{"compound": "GeSb2SeTe3", "system": "2D slab", "method": "r²SCAN", "remark": "doubtful", "electron affinity [eV]": 4.84}
{"compound": "PbCd4S5", "space_group": "C2/m, No. 12", "method": "GGA-PBEsol", "ΔH_f [eV atom⁻¹]": -0.56}
{"compound": "ScGaAl6N8", "space_group": "C2/m, No. 12", "method": "PET-OMat-S (machine-learned potential)", "volume per atom [Å^3/atom]": 9.0}
{"compound": "cubic Laves phase ThOs2", "method": "PET-OMat-S (machine-learned potential)", "longitudinal acoustic velocity (polycrystalline average) [km/s]": 3.610, "v_t (polycrystal) [km/s]": 1.038, "Debye temperature derived from elastic moduli [K]": 131.4}
{"compound": "Ta2CS2", "system": "sheet", "method": "GGA-PBE", "unit-cell parameter a [Å]": 3.287, "mean nearest-neighbor separation [Å]": 2.342, "thickness excluding van der Waals radii [Å]": 5.620}
{"compound": "Al2AsSb", "space_group": "P-4m2, No. 115", "system": "-1% strain applied along the [100] axis", "method": "r²SCAN", "electron band mass [m0]": 0.19}
{"compound": "YSc2In2N5", "space_group": "Cmmm, No. 65", "method": "GGA-PBEsol", "remark": "doubtful: it includes the strain energy of another functional's geometry", "E − E(I4mm ordering) [meV/atom]": 4.431}
{"compound": "CsAu", "space_group": "Pm-3m, No. 221", "system": "under uniaxial strain of -2.25% in the [111] direction, other dimensions fixed", "method": "DFT-LDA", "remark": "without LO-TO splitting", "highest Γ-point phonon frequency [cm-1]": 77}
{"compound": "Mg2CaHgO4", "space_group": "R3m, No. 160", "method": "GGA-PBE", "unit-cell parameter a [Å]": 3.226, "cell parameter along the c axis [Å]": 32.09, "mass density [g/cc]": 6.085, "mean nearest-neighbor separation [Å]": 2.251}
{"compound": "GeBiGaTe4", "space_group": "I-4m2, No. 119", "method": "WC", "volume per atom [Å^3/atom]": 30.1}
{"compound": "Al2PSb", "space_group": "R3m, No. 160", "system": "0.5 GPa", "method": "PBE+D3", "remark": "without LO-TO splitting", "highest Γ-point phonon frequency [cm-1]": 416}
{"compound": "WHfS3Se", "system": "2D slab, with the lattice vectors of WMoS3Se", "method": "GGA-PBE", "calculated energy gap [eV]": 0.00}
{"compound": "MnFe2Ni9", "space_group": "Cmmm, No. 65", "system": "+1.6% biaxial (001) strain at constant perpendicular cell length", "method": "GGA-PBEsol", "mean nearest-neighbor separation [Å]": 2.479, "minimum first-shell coordination distance d_min of Mn [Å]": 2.510, "maximum first-shell Mn–neighbour separation r_max [Å]": 2.536}
{"compound": "Ge3Si", "space_group": "P2/m, No. 10", "method": "GGA-PBE", "unit-cell parameter a [Å]": 6.602, "unit-cell parameter b [Å]": 4.000, "cell parameter along the c axis [Å]": 6.923, "mass density [g/cc]": 4.469, "mean nearest-neighbor separation [Å]": 2.430, "conventional-cell β [degrees]": 90.01}
{"compound": "B1 HfN", "method": "revTPSS", "volume per atom [Å^3/atom]": 11.5, "measured": "volume 11.53 Å³/atom (diffraction)"}
{"compound": "WTiO4", "space_group": "Pmmm, No. 47", "system": "under biaxial strain of +1.5% in the (100) plane", "method": "GGA-PBEsol", "calculated energy gap [eV]": 0.00}
{"compound": "Sb4PI", "space_group": "P4mm, No. 99", "method": "r²SCAN", "D(E) averaged from about 0.2 eV below to about 0.2 eV above E_F [states/eV per atom]": 0.469}
{"compound": "ZB GaAs", "method": "GGA-PBEsol", "electron band mass [m0]": 0.03, "measured": "electron mass 0.068 m_e (zincblende, 300 K)"}
{"compound": "Bi2STe2", "space_group": "R3m", "system": "at 4.5 GPa", "method": "PBE+D3(BJ)", "unit-cell parameter a [Å]": 4.162, "cell parameter along the c axis [Å]": 27.95, "mass density [g/cc]": 8.375, "mean nearest-neighbor separation [Å]": 2.922, "minimum first-shell coordination distance d_min of Te [Å]": 2.985, "maximum first-shell Te–neighbour separation r_max [Å]": 3.217, "measured": "Bi2STe2 (tetradymite, R-3m) at ambient pressure: density 7.3 g/cm³"}
{"compound": "HfZrNbN3", "space_group": "P3m1, No. 156", "method": "PET-OMat-S (machine-learned potential)", "shear modulus (VRH average) [GPa]": 121.0, "VRH Young's modulus [GPa]": 313.3, "elastic tensor component C11 [GPa]": 401.6, "elastic tensor component C12 [GPa]": 157.4, "elastic tensor component C13 [GPa]": 203.1, "elastic tensor component C33 [GPa]": 363.6}
{"compound": "Mg2VFeO5", "space_group": "C2, No. 5", "method": "PBE+U", "ΔH_f [eV atom⁻¹]": -2.39}
{"compound": "TiWGe", "space_group": "P-62m", "method": "PET-OMat-S (machine-learned potential)", "remark": "without LO-TO splitting", "highest Γ-point phonon frequency [cm-1]": 302}
{"compound": "SnSiO4", "space_group": "Cmmm, No. 65", "system": "under biaxial strain of -1.5% in the (001) plane", "method": "GGA-PBEsol", "calculated energy gap [eV]": 2.39}
{"compound": "PbCd3S4", "space_group": "R3m, No. 160", "method": "SevenNet-0 (machine-learned potential)", "elastic tensor component C11 [GPa]": 52.77, "elastic tensor component C12 [GPa]": 40.61, "elastic tensor component C13 [GPa]": 32.24, "elastic tensor component C33 [GPa]": 76.56, "elastic tensor component C44 [GPa]": -4.52}
{"compound": "BaInAlO4", "space_group": "R3m, No. 160", "method": "GGA-PBE", "remark": "doubtful: it includes the strain energy of another functional's geometry", "ΔH_f [eV atom⁻¹]": -2.06}
{"compound": "CsCl-type GdMg", "method": "GGA-PBEsol", "calculated energy gap [eV]": 0.00}
{"compound": "Tl2In2IClBr2", "space_group": "P4mm, No. 99", "system": "-3.6% strain applied along the [110] axis", "method": "GGA-PBE", "unit-cell parameter a [Å]": 5.695, "cell parameter along the c axis [Å]": 8.566, "mass density [g/cc]": 5.748, "mean nearest-neighbor separation [Å]": 3.257, "minimum first-shell coordination distance d_min of Br [Å]": 3.222, "maximum first-shell Br–neighbour separation r_max [Å]": 4.391}
{"compound": "CuGaO2", "space_group": "I4mm, No. 107", "system": "12 GPa", "method": "PBE+D3(BJ)", "mean carrier speed at the Fermi energy [10⁵ m/s]": 5.942}
{"compound": "SrCu2Ga", "space_group": "R-3m", "system": "+0.5% uniaxial strain along [0001]", "method": "r²SCAN", "D(E) averaged from about 0.2 eV below to about 0.2 eV above E_F [states/eV per atom]": 0.446, "mean carrier speed at the Fermi energy [10⁵ m/s]": 6.597, "ΔE vs. the undeformed cell [meV/atom]": 0.122, "uniaxial stress (tension positive) [GPa]": 0.504}
{"compound": "NiAlF5", "space_group": "C2/m, No. 12", "method": "CHGNet 0.3.0 (machine-learned potential)", "volume per atom [Å^3/atom]": 11.7}
{"compound": "ScIn2N3", "space_group": "Cmc21, No. 36", "method": "r²SCAN+rVV10", "calculated energy gap [eV]": 1.86}
{"compound": "Pb2HfSnO6", "space_group": "P4/mmm", "method": "GGA-PBE", "electron band mass [m0]": 0.31}